Calculated properties

ordered AlP₀.₅Sb₀.₅ (space group P3m1), -4.5% biaxial strain in the (0001) plane / PBEsol / theoretical E_gap 0.0 eV
zinc-blende ZnS (space group F-43m), at 3 GPa / GW (G0W0 from PBE) / theoretical E_gap 3.5 eV [experimental value: ZnS (sphalerite, F-43m) at ambient pressure: band gap 3.6 eV (at Γ)]
purple plague (AuAl₂) (space group Fm3̄m), at 2.5 GPa / RPBE / theoretical E_gap 0.0 eV [experimental value: AuAl2 (Fm-3m) at ambient pressure: band gap 0 eV (a metal, no gap)]
half-Heusler zirconium nickel tin (space group F4̄3m) / GW (G0W0 from PBE) (remark: doubtful: the step to a band edge, which was taken from another method's bands, may not hold here) / theoretical E_gap 1.0 eV [experimental value: band gap 0.45 eV (half-Heusler, single crystal, optical reflectivity with Kramers-Kronig analysis)]